Simulation summary

Calculations on rhombohedral germanium telluride with SevenNet-0 (machine-learned potential) yield a V/N of 28 Å³ per atom. Measurements on GeTe (Fm-3m) find a volume of 27.27 Å³/atom (diffraction).